DFT results

compound  space group  case  theory  remark  result  experimental value
InGa₃BP₅  R3m  (112̄0) face, d_slab = 7.6 Å  DFT-r2SCAN  -  electron affinity 4.17 eV  -
SrPdIn₄  P2₁/m  Au-on-Pd substitution (AuPd), 1 of 4 replaced  DFT-PBEsol  -  density of states within about 0.4 eV of the Fermi level 0.367 states/eV per atom  -
MgZn₂Se₂Te  Imm2  (1 0 0) face, d_slab = 6.2 Å  DFT (LDA)  -  ionization potential 5.87 eV  -
La6IrSn2  P-62m  (10-10) surface, 7.3 Å film  PET-OMat-S (machine-learned potential)  -  surface energy 0.72 J/m²  -
La2Si2O7  C2/m  -  DFT-HSE06  -  lattice constant a 7.240 Å; lattice constant b 9.495 Å; lattice constant c 4.787 Å; density 4.585 g/cm³; mean distance to the nearest neighbour 1.770 Å; β of the conventional cell 101.0 °  La2Si2O7 (type G (pseudo-orthorhombic, P21/n), P21/c): density = 4.61 g/cm³ (powder, 293 K, pycnometer)
ScCuOS  P4/nmm  (101) surface, 6.6 Å film  DFT-PBEsol  -  mean distance to the nearest neighbour 2.074 Å; distance between the film's outermost nuclei 5.930 Å; shortest distance between two atoms 1.955 Å  -
LaRhAsO  P4/nmm  -  DFT-PBEsol  without LO-TO splitting  highest zone-center phonon frequency 419 cm⁻¹  -
CdZnSSe  Pm  neutral Cd monovacancy (VCd) (site 1 of 4), 32-atom simulation cell  DFT-HSE06  doubtful: the run may have ended in a false, metastable or unconverged electronic or spin state  theoretical widest gap near the Fermi level 1.896 eV; theoretical gap between filled and empty levels 0.000 eV  Cd0.5Zn0.5S0.5Se0.5 (wurtzite, P63mc): band gap = 2.45 eV (film, 300 K, optical transmission)
MgHf₂In₃  Cmmm  (1 0 0) face, d_slab = 4.2 Å  DFT-PBEsol  -  work function 3.83 eV  -
CsGeBiBr6  P312  (11-20) surface, 7.3 Å film  HSE12s  -  ionization potential 7.14 eV  -
β-V2O5  P21/m  Al substituting for V (4-fold site), 1 in 8  HSE06+D3(BJ)  -  theoretical widest gap near the Fermi level 1.796 eV; theoretical gap between filled and empty levels 1.796 eV; net spin moment of the cell 2 μB; largest spin moment on one atom 0.793 μB  undoped V2O5 (orthorhombic layered (Pmmn)): optical gap = 2.3 eV (single crystal, 300 K, transmission EELS)
InGa₃P₃Sb  P3m1  (112̄0) face, d_slab = 6.0 Å  PET-OMat-S (machine-learned potential)  -  surface energy 0.49 J/m²  -
MoAl₅  P6₃22  Pt-on-Al substitution (PtAl) (site 1 of 3), 1 of 30 replaced  r²SCAN-L  -  density of states within about 0.4 eV of the Fermi level 0.349 states/eV per atom  -
Cd₄S₃Te  Pm  Tl-on-Cd substitution (TlCd) (site 2 of 4), 1 of 16 replaced  DFT-PBEsol  -  net spin moment of the cell 0.926 μB; largest spin moment on one atom 0.172 μB  -
MgLaZn  P31m  Ga substituting for Zn (next to 6 La and 3 Mg), 1 in 9  DFT-HSE06  -  substitution energy -0.86 eV  -
Au₆AgSn₈  R3̄  (112̄0) face, d_slab = 8.1 Å  r²SCAN+SOC  doubtful: it includes the strain energy of another functional's geometry  surface energy 0.56 J/m²  -
Rb₂CdSn  Cmcm  neutral Sn monovacancy (VSn), 32-atom supercell, referenced to the pure elements  DFT-r2SCAN  doubtful  formation energy 1.94 eV  -
CrB-type nickel monoboride  -  O-on-B substitution (OB), O doping level: 12.5%  DFT-r2SCAN  -  lattice constant a 3.114 Å; lattice constant b 7.477 Å; lattice constant c 2.847 Å; mean distance from the doped site to its 2 nearest neighbours 1.454 Å; change in volume per atom 4.723 %  -
Mo₂GaC  R3m  Mn-on-Mo substitution (MnMo) (site 1 of 2), Mn doping level: 12.5%  DFT-r2SCAN  -  density of states within about 0.4 eV of the Fermi level 0.461 states/eV per atom; spin polarisation near the Fermi level -5.66 %; net spin moment of the cell 2.911 μB; largest spin moment on one atom 3.049 μB  -
Zr₅Ga₄  P6₃/mcm  Ge-on-Ga substitution (GeGa) (8-fold site), 1 of 16 replaced  DFT-HSE06  -  substitution energy -0.65 eV  -
Ga₄AlPSb₄  Imm2  -  r²SCAN+SOC  doubtful: it includes the strain energy of another functional's geometry  formation energy -0.27 eV per atom  -
MnTe2  Cmcm  -  rVV10  -  density of states within about 0.4 eV of the Fermi level 0.330 states/eV per atom; largest spin moment on one atom 3.133 μB  MnTe2 (pyrite, Pa-3): ordered moment = 5 μB (for Mn)
BaCo2N2  I4/mcm  O substituting for N, 1 in 12  SOGGA11  -  substitution energy -1.02 eV  -
Sr₃ZrFe₂O₉  P3̄m1  neutral Sr monovacancy (VSr) (site 1 of 2), 45-atom simulation cell  DFT-HSE06  -  density of states within about 0.4 eV of the Fermi level 0.101 states/eV per atom; spin polarisation near the Fermi level 82.41 %; net spin moment of the cell 22 μB; largest spin moment on one atom 3.454 μB  -
SrIrIn4  Pmma  -  r²SCAN+rVV10  doubtful: it includes the strain energy of another functional's geometry  formation energy -0.48 eV per atom  -
Sr₂NiCuAs₂  P6̄m2  neutral Cu-on-As antisite defect (CuAs) (next to 3 Cu), 24-atom simulation cell  rev-vdW-DF2  doubtful  density of states within about 0.4 eV of the Fermi level 0.403 states/eV per atom  -
Cd7HgSe7Te  P3m1  -  DFT-HSE06  -  formation energy -0.67 eV per atom  -
Ga₇As₅Sb₂  P1  neutral interstitial O (Oᵢ), 28-atom simulation cell  GW (G₀W₀@r²SCAN)  -  theoretical widest gap near the Fermi level 1.048 eV; theoretical gap between filled and empty levels 1.048 eV  -
Sr₄CaZn  P4/mmm  -  v2-sregTM  -  density of states within about 0.2 eV of the Fermi level 1.165 states/eV per atom  -
Mo₅Pt₄  I4/mmm  (1 1 0) face, d_slab = 17.7 Å  optPBE-vdW  -  work function 4.75 eV  -
D022 vanadium trialuminide  I4/mmm  (1 0 0) face, d_slab = 3.7 Å  PET-OMat-S (machine-learned potential)  -  surface energy 1.78 J/m²  -
Zr2S3Se  C2/m  sheet, 1 layer  rVV10  -  formation energy -1.51 eV per atom  -